r2SCAN+U+rVV10 run on CoSbO3 (space group Pc, no. 7) finished: calculated density = 6.18 g/cm³, energy relative to competing phases = 105 meV atom⁻¹
DFT (r2SCAN) run on Fe3Co3Rh2 (space group Amm2, no. 38) finished: heat of formation = -0.1 eV atom⁻¹
DFT (r2SCAN) run on ZnAl2Se4 (space group Cmcm) finished: magnetization M = 0.0 Bohr magnetons per atom
DFT (r2SCAN) run on K2InGaO4 (space group I-4, no. 82) finished: incompressibility = 56 GPa
PBEsol+DMFT at 600 K with a fixed double counting, paramagnetic run on BaMn2O6 (space group P4/mmm), double counting: fixed, bands: pbesol, kelvin: 600 finished: DMFT spectral gap in the paramagnetic state = 0.0 eV, m*/m_DFT from DMFT = 2.65, γ_DMFT per f.u. = 55.4 mJ/(mol K²), maximum persistent local moment μ_loc (one Cartesian component, paramagnetic DMFT) = 1.71 μB, largest instantaneous local magnetic moment along one axis from DMFT = 2.47 μB
DFT (r2SCAN) run on Zr4TaB2 (space group Pm, no. 6) finished: volume = 17 Å³ per atom
HSE06+D3 run on Fe2ScSbS5 (space group C2/m, no. 12) finished: theoretical E_g = 1.8 eV
DFT (r2SCAN) run on Sr9Ni2Pd19 (space group R-3m, no. 166) finished: incompressibility = 94 GPa
DFT (r2SCAN) run on Ta2Ir5Si (space group P4/mmm, no. 123) finished: volume = 15 Å³ per atom
DFT-PBEsol run on (0 0 1) ScTi4Mn2 surface (space group I4/mmm, no. 139) finished: surface energy σ = 1.7 J/m²
DFT (r2SCAN) run on ZrPdB (space group Cmcm, no. 63) finished: theoretical E_g = 0.0 eV
DFT (r2SCAN) run on ZrTiCrMn3 (space group P63mc) finished: calculated density = 6.37 g/cm³, energy relative to competing phases = 32 meV atom⁻¹, atomization energy per atom = 4.02 eV atom⁻¹, electronic DOS g(E_F) = 0.93 per eV per atom
DFT (r2SCAN) run on (10-11) HfTi2Ni9 surface (space group P63/mmc, no. 194), spin-unpolarized finished: surface energy σ = 2.5 J/m²
DFT (r2SCAN) run on Ca2SiO4 (space group I-42d) finished: volume = 14 Å³ per atom [experimental value: Ca2SiO4 (P21/c): volume = 12.32 Å³/atom (diffraction)]
hybrid DFT (HSE06) run on yttrium monoaluminate (YAlO3) (space group Pnma, no. 62) finished: theoretical E_g = 7.4 eV
r2SCAN+U run on nickel(II) molybdate (NiMoO4) (space group I41md, no. 109) finished: heat of formation = -1.7 eV atom⁻¹ [experimental value: NiMoO4 (C2/m): formation enthalpy = -251.3 kcal/mol, or -1.816 eV/atom (298 K)]
DFT (r2SCAN) run on PtAu2ZrO5 (space group C2) finished: calculated density = 9.48 g/cm³, energy relative to competing phases = 148 meV atom⁻¹, atomization energy per atom = 4.94 eV atom⁻¹
DFT (r2SCAN) run on Nb3CrSb8 (space group Pm, no. 6) finished: heat of formation = -0.2 eV atom⁻¹
DFT (r2SCAN) run on PdHfO4 (space group P2/c, no. 13) finished: heat of formation = -2.0 eV atom⁻¹
DFT (r2SCAN) run on LiMgCo2Mn4S8 (space group P-42m, no. 111) finished: calculated density = 3.19 g/cm³, energy relative to competing phases = 50 meV atom⁻¹, atomization energy per atom = 4.08 eV atom⁻¹, electronic DOS g(E_F) = 0.40 per eV per atom
DFT (r2SCAN) run on Ta6AuC5 (space group P63/mmc) finished: volume = 12 Å³ per atom
r2SCAN+U run on Cr2Ti3SiO10 (space group C2) finished: modulus of rigidity = 71 GPa, Young's modulus = 183 GPa
r2SCAN+rVV10 run on CdSnAs (space group P63mc) finished: calculated density = 5.92 g/cm³, energy relative to competing phases = 32 meV atom⁻¹, atomization energy per atom = 2.71 eV atom⁻¹, electronic DOS g(E_F) = 0.05 per eV per atom
DFT (r2SCAN) run on Lu2Ni9Al (space group Cmmm), (201) surface finished: surface energy σ = 2.2 J/m²